Cu<sub>6</sub>Pt (R-3m), external pressure of 5 GPa by PBEsol → atomic volume 12 Å3/atom
VLi<sub>2</sub>Se<sub>2</sub> (Fmm2), under biaxial strain of -1% in the (001) plane by PET-OMat-S (machine-learned potential) → atomic volume 20 Å3/atom
B<sub>2</sub>NAs (P-6m2) by rVV10 → atomic volume 14 Å3/atom
silicon(IV) oxide (Imma) by PBE → atomic volume 19 Å3/atom [lab value: SiO2 (P3221): volume 12.55 Å³/atom (diffraction)]
technetium mononitride (Pm-3m), external pressure of 1.5 GPa by MACE-MPA-0 (machine-learned potential) → atomic volume 11 Å3/atom
Zr2InC MAX phase (P63/mmc), -1% uniaxial strain along [0001] by PET-OMat-S (machine-learned potential) → atomic volume 18 Å3/atom
rhodochrosite (manganous carbonate) by PBE+U (remark: not the ground state) → atomic volume 11 Å3/atom [lab value: volume 10.29 Å³/atom (295 K, diffraction)]
WAsBr (P-6m2), external pressure of 4 GPa by rev-vdW-DF2 → atomic volume 19 Å3/atom
NiTiSi (F-43m), uniaxial [111] strain of +0.8% by PET-MAD-S 1.6 (machine-learned potential) → atomic volume 14 Å3/atom [lab value: unstrained NiTiSi (Pnma): volume 13.19 Å³/atom (diffraction)]
IrRu (P4/mmm) by PBEsol → atomic volume 14 Å3/atom
ordered CdS<sub>0.8</sub>Se<sub>0.2</sub> (R3m), external pressure of 4 GPa by vdW-DF-C09 → atomic volume 24 Å3/atom
NiAgAsBr (R3m) by PET-OMat-S (machine-learned potential) → atomic volume 20 Å3/atom
Co<sub>16</sub>V<sub>6</sub>GeSi<sub>6</sub> (Fm-3m) by PBE → atomic volume 11 Å3/atom
zinc-blende Si<sub>0.5</sub>Ge<sub>0.5</sub>, under biaxial strain of -0.8% in the (001) plane by Tersoff (force field) → atomic volume 21 Å3/atom
InGaAsSb (Cm) by PBE → atomic volume 30 Å3/atom
Ba2InSbO6 (P4/mmm) by r²SCAN → atomic volume 14 Å3/atom
Co<sub>2</sub>ThGe<sub>2</sub> (P4/nmm), ↑↓↑↓ spin stacking of (100) planes by PBEsol → atomic volume 16 Å3/atom
ordered Sn<sub>0.5</sub>Ge<sub>0.25</sub>Si<sub>0.25</sub>O<sub>2</sub> (Pm), under biaxial strain of -0.75% in the (001) plane by PBEsol → atomic volume 10 Å3/atom
NaCoF4 (Cmmm) by PBEsol → atomic volume 13 Å3/atom
Ni2InSb (Immm), at 4 GPa by RPBE → atomic volume 16 Å3/atom
In2AlN2Sb (Imm2) by PBEsol → atomic volume 19 Å3/atom
A15 Nb3Ga (Pm-3n) by MACE-MPA-0 (machine-learned potential) → atomic volume 17 Å3/atom [lab value: volume 17.21 Å³/atom (diffraction)]
Ga<sub>2</sub>InN<sub>3</sub> (Cm) by PET-OMAD-S+D3(BJ) (machine-learned potential) → atomic volume 12 Å3/atom
InAgCu2 (P-3m1) by PET-OMat-S (machine-learned potential) → atomic volume 17 Å3/atom
TiWCP (P-6m2), +1% uniaxial strain along [0001] by PET-MAD-S 1.6 (machine-learned potential) → atomic volume 12 Å3/atom
niobium monoarsenide (I4<sub>1</sub>md) by r²SCAN → atomic volume 18 Å3/atom [lab value: volume 17.39 Å³/atom (diffraction)]
ordered Ga<sub>0.5</sub>Al<sub>0.5</sub>P (Pmn2<sub>1</sub>), under biaxial strain of -3% in the (001) plane by PBE → atomic volume 20 Å3/atom
Pb2Ti2N3F3 (Pmmm) by r²SCAN → atomic volume 13 Å3/atom
Sn<sub>2</sub>Cu<sub>2</sub>AuAg<sub>3</sub> (Amm2), under biaxial strain of -1.5% in the (001) plane by PBE → atomic volume 18 Å3/atom
B1 lanthanum monosulphide by PBE → atomic volume 25 Å3/atom [lab value: volume 24.24 Å³/atom (diffraction)]
gallium sesquioxide (R3m) by PBEsol → atomic volume 10 Å3/atom [lab value: Ga2O3 (C2/m): volume 10.44 Å³/atom (273 K, diffraction)]
ordered Ge<sub>0.5</sub>Si<sub>0.5</sub>S<sub>2</sub> (I-4) by MACE-MPA-0+D3(BJ) (machine-learned potential) → atomic volume 22 Å3/atom